Calculated properties

We ran DFT (r2SCAN) on Cu2HgSiS4 (Pmn21) and found that its V/N is 19.2 Å3/atom.
We ran DFT (r2SCAN) on rhombohedral Ca4CdSe5 (R3m) and found that its V/N is 33.9 Å3/atom.
We ran DFT (r2SCAN) on tetragonal NdFe2P2 (I4/mmm) and found that its V/N is 16.2 Å3/atom.
When orthorhombic Sc2TiO5 (Cmcm) is calculated with DFT (r2SCAN), the V/N is 12.5 Å3/atom.
We ran DFT (r2SCAN) on orthorhombic Rb2Au3In (Pmma) and found that its V/N is 29.0 Å3/atom.
When hexagonal CaNiZn (P-62m) is calculated with DFT (r2SCAN), the V/N is 18.0 Å3/atom.
We ran DFT (r2SCAN) on MnInAlS4 (Pnma) and found that its V/N is 21.0 Å3/atom.
When triclinic Sr4Zr3TiO12 (P-1) is calculated with hybrid DFT (HSE06), the V/N is 13.3 Å3/atom.
When tetragonal ordered Cd0.75Zn0.25Te (I-42m) is calculated with HSE06+D3, the V/N is 31.9 Å3/atom.
When rhombohedral BaCeO3 (R-3c) is calculated with r2SCAN+rVV10, the V/N is 17.0 Å3/atom. Experimentally, it has a volume of 17.32 Å³/atom (diffraction).
We ran DFT (r2SCAN) on orthorhombic Sc3HfO4 (Cmmm) and found that its V/N is 11.1 Å3/atom.
When orthorhombic LaIn4 (Cmmm) is calculated with DFT (r2SCAN), the V/N is 27.0 Å3/atom.
When ZnB2C8N8 (P-3m1) is calculated with r2SCAN+rVV10, the V/N is 14.9 Å3/atom.
We ran DFT (r2SCAN) on tetragonal YThCo4B4 (P4/mmm) and found that its V/N is 12.2 Å3/atom.
We ran DFT (r2SCAN) on monoclinic Hf8C3N4 (C2/m) and found that its V/N is 12.7 Å3/atom.
We ran DFT (r2SCAN) on Ag2FeGeSe4 (Pmn21) and found that its V/N is 24.8 Å3/atom.
We ran DFT (r2SCAN) on orthorhombic Nb4SiC2 (Cmcm) and found that its V/N is 13.7 Å3/atom.
When tetragonal Mn4Fe2Ga3 (I4/mmm) is calculated with DFT (r2SCAN), the V/N is 13.7 Å3/atom.
We ran DFT (r2SCAN) on orthorhombic Sc3PbS (Pnma) and found that its V/N is 22.0 Å3/atom.
When DyCuGe (P63mc) is calculated with DFT (r2SCAN), the V/N is 18.7 Å3/atom.
We ran DFT (r2SCAN) on Ta3Ir4Al (P4/mmm) and found that its V/N is 15.2 Å3/atom.
When CrB-type VB is calculated with DFT (PBEsol), the V/N is 8.8 Å3/atom. Measurements on it find a volume of 9.43 Å³/atom (diffraction).
When triclinic Ca4RhIn (P-1) is calculated with DFT (r2SCAN), the V/N is 29.7 Å3/atom.
When Chevrel-phase NaMo6Se8 is calculated with DFT (PBEsol), the V/N is 20.2 Å3/atom. In the lab, NaMo6Se8 (R-3) shows a volume of 20.66 Å³/atom (300 K, diffraction).